Sc2ZrN2 (R-3m) was studied in vdW-DF3-opt2, where its density of electronic states g(E) within roughly 0.2 eV on either side of the Fermi level equals 0.479 states/eV per atom.
SrCdCu4O6 (Pmm2) was studied in PBEsol+D3(BJ), where its computed band gap equals 0.00 eV.
inverse perovskite La3InO was studied in GGA-PBEsol, where its lowest optical phonon frequency at Γ (imaginary shown as negative) equals 88.27 cm-1.
AlB4N5 (Imm2) (+2% biaxial strain in the (001) plane) was studied in GGA-PBEsol (remark: without LO-TO splitting), where its highest-frequency Γ mode without LO–TO splitting equals 1120 cm-1.
Within HSE, BaSrGa4S4Se4 (C222) (pressure: 4 GPa) (remark: doubtful: two programs disagree under PBEsol) is found to have a unit-cell edge length a of 6.066 Å, a mean nearest-neighbour distance of 2.418 Å and an average Ga-site bond length (4 nearest neighbors) of 2.339 Å.
YVS4 (P-1) (at 3 GPa) was studied in LDA, where its volume equals 20.4 Å^3/atom.
Within r²SCAN, Mg2Cu3S4Te (R3m) (ε_[0001] = +3%, uniaxial) is found to have a density of electronic states g(E) within roughly 0.2 eV on either side of the Fermi level of 0.622 states/eV per atom, an elastic strain energy of 5.014 meV atom⁻¹ and a longitudinal stress in uniaxial tension (+) or compression (−) of 2.657 GPa.
Within PET-OMAD-S (machine-learned potential), LiNi2P2 (I4/mmm) is found to have a compression modulus of 127 GPa.
Within PBEsol+SOC, NiLa3O (Pm-3m) is found to have a computed band gap of 0.00 eV.
Within GGA-PBEsol, In2Se (P-3m1) is found to have a density of electronic states g(E) within roughly 0.2 eV on either side of the Fermi level of 0.311 states/eV per atom, a Fermi-surface average of v_F of 9.128 10⁵ m/s, a Hill-averaged shear modulus G_H of 17.30 GPa, a polycrystalline Young's modulus (Hill) of 44.86 GPa, a C11 of 59.12 GPa and a C12 of 13.16 GPa.
Within AK13, KScTe2 (R3m) is found to have a computed band gap of 1.64 eV.
AsSeBr (P2_1/m) was studied in PET-MAD-S 1.6+D3(BJ) (machine-learned potential) (remark: without LO-TO splitting), where its highest-frequency Γ mode without LO–TO splitting equals 251 cm-1.
YAgSe2 (P-3m1) was studied in PET-OMAD-S+D3(BJ) (machine-learned potential) (remark: without LO-TO splitting), where its highest-frequency Γ mode without LO–TO splitting equals 216 cm-1.
VNi6In (P4/mmm) was studied in GGA-PBEsol, where its C33 equals 291.8 GPa, its C44 equals 122.2 GPa, its Hill-averaged Poisson ratio equals 0.292, its longitudinal sound velocity v_l (polycrystalline) equals 6.046 km s⁻¹, its speed of sound (shear waves, polycrystal) equals 3.277 km s⁻¹ and its Debye temperature Θ_D from the average sound velocity equals 481.3 K.
Within MN15-L, Zr2N (P4_2/mnm) is found to have a density of electronic states g(E) within roughly 0.2 eV on either side of the Fermi level of 0.482 states/eV per atom.
ZnInGaHfN4 (Pm) was studied in r²SCAN (remark: doubtful), where its orientationally averaged effective hole mass (harmonic average) equals 0.421 mₑ.
In5Sn (Cmmm) was studied in GGA-PBEsol, where its room-temperature resistivity equals 13.7 uOhm cm.
Within GGA-PBEsol, ZrNbV4 (F-43m) (ε_[111] = +1%, uniaxial) is found to have a density of electronic states g(E) within roughly 0.2 eV on either side of the Fermi level of 1.715 states/eV per atom, an elastic strain energy of 0.197 meV atom⁻¹ and a longitudinal stress in uniaxial tension (+) or compression (−) of 0.386 GPa.
Within AM05, B5N2P2Sb (R3m) (remark: doubtful) is found to have a density of electronic states g(E) within roughly 0.2 eV on either side of the Fermi level of 0.139 states/eV per atom.
MgS (R3m) was studied in GGA-PBEsol (remark: without LO-TO splitting), where its highest-frequency Γ mode without LO–TO splitting equals 411 cm-1. Experiment gives MgS (Fm-3m) a highest zone-centre phonon of 240 cm⁻¹ (infrared spectroscopy).
RbKLi2Se2 (P4mm) was studied in GGA-PBEsol, where its C13 equals 16.58 GPa, its C33 equals 35.19 GPa, its C44 equals 12.00 GPa, its Hill-averaged Poisson ratio equals 0.249, its longitudinal sound velocity v_l (polycrystalline) equals 3.663 km s⁻¹ and its speed of sound (shear waves, polycrystal) equals 2.118 km s⁻¹.
Within AFQMC, Sn2TeS6 (P-31m) is found to have a cohesion energy of 3.298 eV/atom.
Nb2ReZn (P4/mmm) was studied in PET-OMat-S (machine-learned potential) (remark: without LO-TO splitting), where its highest-frequency Γ mode without LO–TO splitting equals 225 cm-1.
Ag2Zn2In2Se5S (P1) was studied in SevenNet-0+D3(BJ) (machine-learned potential), where its compression modulus equals 52 GPa.